[optB88-vdW] NiSO₄ (Cmcm) (remark: in its own antiferromagnetic order): net spin moment = 0.0 μB per atom
[PBEsol] B1 BaTe: calculated minimum direct band gap = 1.81 eV
[AM05] PbHfO3 (Pbam): K0 = 130 GPa; vs lab value: bulk modulus 142 GPa (orthorhombic perovskite)
[HSE06] pseudo-hollandite Cr₅TlSe₈: net spin moment = 1.1 μB per atom
[vdW-DF-cx] chalcopyrite CuTlSe₂: mean atomic volume = 26 Å³ per atom; vs lab value: volume 24.81 Å³/atom (diffraction)
[HSE06] ZrPt (Cmcm): lattice constant a = 3.386 Å, b lattice parameter = 10.412 Å, unit-cell parameter c = 4.300 Å
[HSE06] Ni₁₂LaB₆ (Cmc2₁): lattice constant a = 9.498 Å, b lattice parameter = 7.356 Å, unit-cell parameter c = 11.022 Å; vs lab value: a = 9.598, b = 7.414, c = 11.075 Å (diffraction, on the paper's own axes)
[PET-OMat (a learned potential that was trained on PBE), at its own relaxed structure and not DFT's] CsCl-type TlBr (Pm-3m): mean atomic volume = 33 Å³ per atom; vs lab value: volume 31.52 Å³/atom (diffraction)
[r2SCAN0] GaN: elastic constant C33 = 428 GPa, elastic constant C44 = 106 GPa, elastic constant C66 = 123 GPa; vs lab value: C33 398 GPa (single crystal, 300 K), C44 105 GPa (wurtzite), C66 123 GPa (wurtzite, single crystal, bulk)
[HSE06+D3] red bronze Mo₃KO₉: mean atomic volume = 13 Å³ per atom; vs lab value: volume 13.59 Å³/atom (diffraction)
[optB88-vdW] CuRb₂Cl₄ (Cmce): lattice constant a = 15.714 Å, b lattice parameter = 7.070 Å, unit-cell parameter c = 7.071 Å; vs lab value: a = 15.534, b = 7.197, c = 7.187 Å (diffraction, on the paper's own axes)
[PBE] TaAlCa₂O₆ (P2₁/c): static dielectric constant = 24; vs lab value: Ca(Al0.5Ta0.5)O3 (alloy, perovskite, P21/c): static permittivity 20 (ceramic, microwave frequency)
[HSE06] cotunnite-type SnCl₂, on the r2SCAN+rVV10 structure: calculated bandgap = 3.9 eV; vs lab value: band gap 3.9 eV (300 K, diffuse reflectance)
[HSE06] Co₂Na₇O₆ (C2/c): spin magnetic moment of Co = 2.76 Bohr magnetons, spin magnetic moment of O = 0.31 Bohr magnetons
[revPBE] eta-Ni₂Ti₄O: K0 = 162 GPa
[r2SCAN+rVV10] stannite-type ZnCu₂GeSe₄: ΔEf = -0.4 eV per atom
[r2SCAN+D4] full-Heusler MnRu₂Ge (remark: in its own antiferromagnetic order): net spin moment = 0.0 μB per atom
[revPBE] B2 NiTi (Pm3̄m): mean atomic volume = 14 Å³ per atom; vs lab value: NiTi (P21/m): volume 13.68 Å³/atom (diffraction)
[QSGW] Li₂SO₄·H₂O (P2₁), on the r2SCAN structure: calculated bandgap = 11.5 eV
[revPBE+D3] orpiment (As₂S₃): mean atomic volume = 21 Å³ per atom; vs lab value: volume 23.14 Å³/atom (diffraction)
[HSE06 with spin-orbit coupling] α-FeP₄, on the r2SCAN structure: calculated bandgap = 2.0 eV; vs lab value: band gap 0.32 eV (monoclinic, 300 K, thermal gap, twice the resistivity activation energy, resistivity vs temperature)
[revPBE+D3] tetragonal BaO₂ (I4/mmm): static dielectric constant = 18; vs lab value: static permittivity 10.7 (C11, at 2 MHz)
[revTPSS] CeSi (Pnma): mean atomic volume = 23 Å³ per atom; vs lab value: volume 24.42 Å³/atom (diffraction)
[PBE0] spinel Cr₂CdS₄: electronic part of the relative permittivity (εel) = 7.18; vs lab value: electronic permittivity 7 (normal cubic spinel, single crystal, 300 K, far-infrared reflectivity fit)